AuCu3-type LaPd3 | PET-OMat-S (machine-learned potential) | volume: 18.9 Å³ per atom; vs lab value: volume 18.89 Å³/atom (diffraction)
Na4I3Br in Pm-3m | PBEsol | shear modulus (Hill average): 9.59 GPa | Young's modulus (Hill average): 24.39 GPa | highest zone-centre vibration of the computed cell: 145.4 cm⁻¹ | energy of mixing from NaI and NaBr in the Fm-3m structure: 14.58 meV/atom | Poisson's ratio (Hill average): 0.272 | longitudinal speed of sound in a polycrystal: 2.893 km/s